DFT results

We ran MACE-MPA-0 (machine-learned potential) on hexagonal CoCu (space group No. 187) (under biaxial strain of +0.75% in the (10-10) plane) and found that its V/N is 11.5 A^3/atom.
We ran GGA-PBE on orthorhombic Pr6Ni3Sn14 (space group No. 25) and found that its V/N is 25.4 A^3/atom.
We ran Stillinger-Weber (force field) on trigonal Zn6SeTe5 (space group No. 156) (uniaxially strained by -2% along [1-100]) and found that its V/N is 27.2 A^3/atom.
We ran PET-OMAD-S (machine-learned potential) on tetragonal LaSc2S4I (space group No. 123) (uniaxially strained by -3% along [100]) and found that its V/N is 29.8 A^3/atom.
When rhombohedral ordered Sc0.5In0.5N (space group No. 166) (uniaxially strained by +2.4% along [1-100]) is calculated with r²SCAN, the V/N is 12.2 A^3/atom.
When orthorhombic CoWP (space group No. 62) (uniaxially strained by +3% along [010]) is calculated with PW91, the V/N is 12.5 A^3/atom.
When cubic GdBi (gadolinium monobismuthide) (space group No. 225) (under biaxial strain of -0.8% in the (111) plane) is calculated with GGA-PBEsol, the V/N is 30.9 A^3/atom.
We ran GGA-PBEsol on trigonal Ga3NPAs (space group No. 156) and found that its V/N is 17.9 A^3/atom.
We ran PET-OMAD-S (machine-learned potential) on zinc-blende germanium carbide (uniaxially strained by +1.2% along [111]) and found that its V/N is 12.0 A^3/atom.
We ran GGA-PBE on tetragonal MnCo7 (space group No. 123) (under biaxial strain of -1% in the (110) plane) and found that its V/N is 11.1 A^3/atom.
When monoclinic ordered Cd0.5Zn0.5O (space group No. 8) is calculated with MACE-MPA-0 (machine-learned potential), the V/N is 14.5 A^3/atom.
We ran GGA-PBEsol on tetragonal germanium(IV) sulfide (space group No. 122) (under biaxial strain of -1% in the (110) plane) and found that its V/N is 23.1 A^3/atom. Experimentally, unstrained GeS2 (I-42d) has a volume of 22.88 Å³/atom (diffraction).